Computed values

According to DFT (PBEsol), LaCuAs2 (lanthanum copper arsenide) in P4/nmm, no. 129 has a calculated density of 7.27 g/cm3 and a density of states at the Fermi level of 0.22 per eV per atom. According to r2SCAN+rVV10, Ra2RuH6 in P-3m1 has a computed minimum direct band gap of 2.09 eV. At the r2SCAN+rVV10 level, Nb4WTe2S2 in C2/m, no. 12 shows a ΔH_f of -0.62 eV atom⁻¹. At the HSE06 hybrid DFT level, RbYZnTe3 in Cmcm shows a computed minimum direct band gap of 2.14 eV. According to r2SCAN+rVV10, CsLaO2 (cesium lanthanum oxide) in P6_3/mmc, no. 194 has a calculated density of 6.06 g/cm3, a signed distance to the hull of all other phases (positive above) of -83 meV/atom and a cohesive energy (E_coh) of 5.55 eV atom⁻¹. At the DFT (PBEsol) level, CaTc3Rh3P4 in P-6m2 shows a calculated density of 8.31 g/cm3 and a density of states at the Fermi level of 0.55 per eV per atom. At the r2SCAN meta-GGA level, Pd8P (palladium phosphide) in I4/mmm, no. 139 shows a calculated density of 11.13 g/cm3, a cohesive energy (E_coh) of 4.10 eV atom⁻¹ and a density of states at the Fermi level of 1.184 per eV per atom. According to RPBE, a (1 0 0) slab of YCoGe3 (yttrium cobalt germanide) in I4mm, no. 107 has a dissociative adsorption barrier of gas-phase H2 (RPBE) of 0.27 eV, a ΔE‡(H2* dissociation, RPBE) of 0.06 eV, a non-dissociative H2 adsorption energy with the RPBE functional of -0.18 eV and a RPBE energy of H2 fragments coadsorbed on neighboring sites of -0.16 eV. According to r2SCAN meta-GGA, UZrCo2 intermetallic in Fm-3m, no. 225 has a V/N of 17.6 A^3/atom. According to DFT (PBE), a (1 0 0) slab of PdPtBe2 intermetallic in Fm-3m, no. 225 has a surface energy γ of 1.73 J m⁻². At the r2SCAN meta-GGA level, CsNaPd4As4 (cesium sodium palladium arsenide) in C2/m, no. 12 shows a calculated density of 6.24 g/cm3, a signed distance to the hull of all other phases (positive above) of 18 meV/atom, a cohesive energy (E_coh) of 3.47 eV atom⁻¹ and a density of states at the Fermi level of 0.30 per eV per atom. According to HSE06+D3, MgAl2Se4 (magnesium aluminum selenide) in R-3m, no. 166 has a ΔH_f of -1.10 eV atom⁻¹. At the r2SCAN+rVV10 level, MgH2F4 in R-3 shows a V/N of 9.5 A^3/atom. According to r2SCAN+rVV10, Li2ZnGeO4 in I-4 has a ΔH_f of -2.06 eV atom⁻¹. According to r2SCAN meta-GGA, WSe2: monolayer WSe2 with 2 O and 1 H added, and 1 Se removed, structure 0c6724 has an E_rel (start = 0) of -3.46 eV. At the HSE06 hybrid DFT level, BaHgO2 (barium mercury oxide) in R-3m, no. 166 shows a computed band gap E_g of 3.99 eV. At the optB86b-vdW level, TlGaF6 (thallium gallium fluoride) in Pmmm, no. 47 shows a calculated density of 6.69 g/cm3 and a signed distance to the hull of all other phases (positive above) of 68 meV/atom. At the r2SCAN+rVV10 level, YRu2Ge2 (yttrium ruthenium germanide) in I4/mmm, no. 139 shows a ΔH_f of -0.71 eV atom⁻¹. According to r2SCAN meta-GGA, L21 Cu2TiIn has a V/N of 14.9 A^3/atom. In the lab, it shows a volume of 15.05 Å³/atom (diffraction). According to r2SCAN meta-GGA, LiNdO2 in Pnma (remark: 4f levels left out) has a computed band gap E_g of 4.76 eV. According to r2SCAN+rVV10, a (1 0 -2) slab of Rb2Cd2O3 (rubidium cadmium oxide) in P2_1/c, no. 14 has a surface energy γ of 0.61 J m⁻². At the r2SCAN meta-GGA level, K3Cu8S6 (potassium copper sulfide) in C2/m, no. 12 shows a V/N of 18.3 A^3/atom. As measured, it has a volume of 18.72 Å³/atom (diffraction). According to HSE06 hybrid DFT, β-BiAsO4 has a computed minimum direct band gap of 4.57 eV. At the DFT (PBE) level, β-USi2 (10-10) in P6/mmm, no. 191 shows a work function of 4.46 eV. In the lab, USi2 (phase not stated) shows a work function of 3 eV (thermionic emission). According to r2SCAN meta-GGA, β-HfB2O5 has a ΔH_f of -3.04 eV atom⁻¹. According to r2SCAN meta-GGA, EuScSb (europium scandium antimonide) in I4/mmm, no. 139 has a maximum magnetic moment on an individual atom of 6.98 Bohr magnetons, a saturation magnetic polarisation J_s of 1.10 T, a magnitude of the spin polarisation P at the Fermi energy of 75 % and a lowest energy among non-FM spin configurations, referenced to FM of 16 meV per magnetic atom. According to r2SCAN meta-GGA, NbIrPt intermetallic in Imm2, no. 44 has a calculated density of 17.02 g/cm3, a signed distance to the hull of all other phases (positive above) of 141 meV/atom, a cohesive energy (E_coh) of 6.99 eV atom⁻¹ and a density of states at the Fermi level of 0.73 per eV per atom. At the DFT (PBE) level, a (0001) slab of Ni3TiS5 (nickel titanium sulfide) in P-3m1, no. 164 (non-spin-polarized) shows a work function of 5.52 eV. According to r2SCAN+rVV10, Cu2SnCl4 (copper tin chloride) in I422, no. 97 has a V/N of 21.4 A^3/atom. At the HSE06 hybrid DFT level, diamond (C) shows a computed minimum direct band gap of 6.99 eV. In the lab, it shows a smallest direct gap of 7.02 eV (diamond, single crystal, 295 K, reflectance). At the r2SCAN+rVV10 level, SrCdClF3 in P4/nmm, no. 129 shows a ΔH_f of -3.08 eV atom⁻¹. At the HSE06 hybrid DFT level, Tl2Cu2ThSe4 (thallium copper thorium selenide) in C2/m, no. 12 shows a computed band gap E_g of 1.75 eV.